DFT results

crystal	space group	case	functional	remark	result	expt.
bcc iron	-	-	GGA-PBE	-	elastic tensor component C12 145.5 GPa; elastic tensor component C44 99.73 GPa; maximum local spin moment 2.167 μB; polycrystalline Poisson's ratio ν (Hill average) 0.306; longitudinal wave speed cL in a polycrystal 6.080 km/s; transverse sound velocity vt of the polycrystalline aggregate 3.216 km/s	C12 136 GPa (bcc, single crystal, 298 K), C44 117 GPa (single crystal, 298 K), ordered moment 2.2 μB (for Fe, neutron scattering), Poisson's ratio 0.29 (α, bcc), longitudinal speed of sound 5950 m/s (298 K, electrolytic iron), transverse speed of sound 3226 m/s (bcc, polycrystal)
nickel (Ni)	-	-	GGA-PBEsol	-	elastic tensor component C12 183.1 GPa; elastic tensor component C44 148.9 GPa; maximum local spin moment 0.653 μB; polycrystalline Poisson's ratio ν (Hill average) 0.296; longitudinal wave speed cL in a polycrystal 6.282 km/s; transverse sound velocity vt of the polycrystalline aggregate 3.384 km/s	C12 147.3 GPa (fcc), C44 124.2 GPa (single crystal, 300 K), ordered moment 0.62 μB (for Ni, neutron scattering), Poisson's ratio 0.312 (polycrystal, 293 K, soft), longitudinal speed of sound 5608 m/s (293 K, unmagnetised, soft), transverse speed of sound 2960 m/s (from measured elastic properties)
fcc cobalt	-	-	GGA-PBEsol	-	elastic tensor component C12 199.2 GPa; elastic tensor component C44 165.5 GPa; maximum local spin moment 1.618 μB	C12 160 GPa (298 K), C44 92 GPa (298 K); Co (cubic close-packed (fcc), nanocrystalline, Fm-3m): ordered moment 1.8 μB (film, 21.6 nm, for Co, 300 K, SQUID magnetometry)
iron palladium (FePd)	P-6m2	-	GGA-PBEsol	-	elastic tensor component C12 155.6 GPa; elastic tensor component C13 123.8 GPa; elastic tensor component C33 344.3 GPa; elastic tensor component C44 62.59 GPa; maximum local spin moment 2.812 μB; direction-averaged ωp 6.033 eV	FePd (CuAu (L1_0) type, ordered, P4/mmm): ordered moment 2.9 μB (for Fe, extrapolated to 0 K, neutron diffraction and magnetization)
full-Heusler TiCo2Sn	-	-	GGA-PBEsol	-	elastic tensor component C12 146.0 GPa; elastic tensor component C44 105.3 GPa; maximum local spin moment 1.011 μB; polycrystalline Poisson's ratio ν (Hill average) 0.304; longitudinal wave speed cL in a polycrystal 5.827 km/s; transverse sound velocity vt of the polycrystalline aggregate 3.091 km/s	ordered moment 1.03 μB (for Co, Moment per Co)
ZrVN2	P4/mmm	on the lattice of ZrTiN2	GGA-PBE	-	elastic tensor component C12 167.7 GPa; elastic tensor component C13 83.56 GPa; elastic tensor component C33 482.4 GPa; elastic tensor component C44 112.9 GPa; maximum local spin moment 1.428 μB; polycrystalline Poisson's ratio ν (Hill average) 0.240	-
praseodymium nitride (PrN)	Fm-3m	-	GGA-PBE	-	elastic tensor component C12 69.44 GPa; elastic tensor component C44 66.92 GPa; maximum local spin moment 1.763 μB; polycrystalline Poisson's ratio ν (Hill average) 0.255; longitudinal wave speed cL in a polycrystal 5.172 km/s; transverse sound velocity vt of the polycrystalline aggregate 2.967 km/s	-
ordered CoAl0.5Ga0.5	Fm-3m	cell parameters taken from Co2MnGa	r²SCAN	-	elastic tensor component C12 178.0 GPa; elastic tensor component C44 144.1 GPa; maximum local spin moment 0.272 μB; polycrystalline Poisson's ratio ν (Hill average) 0.337; longitudinal wave speed cL in a polycrystal 6.080 km/s; transverse sound velocity vt of the polycrystalline aggregate 3.018 km/s	-
L21 TiCo2Mn	-	-	optB88-vdW	-	elastic tensor component C12 137.5 GPa; elastic tensor component C44 96.93 GPa; maximum local spin moment 3.154 μB; polycrystalline Poisson's ratio ν (Hill average) 0.310; longitudinal wave speed cL in a polycrystal 6.047 km/s; transverse sound velocity vt of the polycrystalline aggregate 3.175 km/s	-
fct CoPt	-	-	GGA-PBEsol	-	elastic tensor component C12 113.1 GPa; elastic tensor component C13 183.8 GPa; elastic tensor component C33 349.0 GPa; elastic tensor component C44 150.6 GPa; maximum local spin moment 1.827 μB; polycrystalline Poisson's ratio ν (Hill average) 0.287	ordered moment 1.7 μB (for Co, on a powder)
NiAgCu2 intermetallic	P-3m1	-	GGA-PBEsol	-	elastic tensor component C12 135.9 GPa; elastic tensor component C13 99.69 GPa; elastic tensor component C33 267.3 GPa; elastic tensor component C44 42.26 GPa; direction-averaged ρλ 8.074 10⁻¹⁶ Ω m²; basal-plane ρλ 7.200 10⁻¹⁶ Ω m²	-
CoAl	Pm-3m	on the lattice of RuAl	r²SCAN	-	elastic tensor component C12 47.61 GPa; elastic tensor component C44 93.29 GPa; maximum local spin moment 0.572 μB; polycrystalline Poisson's ratio ν (Hill average) 0.166; longitudinal wave speed cL in a polycrystal 5.080 km/s; transverse sound velocity vt of the polycrystalline aggregate 3.217 km/s	-
chromium molybdenum carbide (CrMoC2)	P4/mmm	cell parameters taken from CrTaC2	revPBE	-	elastic tensor component C12 136.3 GPa; elastic tensor component C13 92.40 GPa; elastic tensor component C33 478.0 GPa; elastic tensor component C44 102.9 GPa; maximum local spin moment 1.936 μB	-
L12 VPd3	-	-	GGA-PBEsol	-	elastic tensor component C12 168.2 GPa; elastic tensor component C44 127.1 GPa; maximum local spin moment 1.284 μB; direction-averaged ωp 4.152 eV; direction-averaged ρλ 8.808 10⁻¹⁶ Ω m²; polycrystalline Poisson's ratio ν (Hill average) 0.300	-
Mn	Im-3m	-	GGA-PBE	not the ground state	elastic tensor component C12 242.5 GPa; elastic tensor component C44 141.6 GPa; maximum local spin moment 0.789 μB; polycrystalline Poisson's ratio ν (Hill average) 0.394	Mn (I-43m): Poisson's ratio 0.24 (polycrystal, derived from measured elastic moduli); Mn (γ): ordered moment 2.3 μB (for Mn, antiferromagnetic state)
B2 CoFe	Pm-3m	-	GGA-PBEsol	-	elastic tensor component C12 177.8 GPa; elastic tensor component C44 143.7 GPa; maximum local spin moment 2.714 μB; polycrystalline Poisson's ratio ν (Hill average) 0.301; longitudinal wave speed cL in a polycrystal 6.318 km/s; transverse sound velocity vt of the polycrystalline aggregate 3.370 km/s	ordered moment 2.8 μB (for Fe, ordered alloy, approximate, neutron diffraction and magnetization)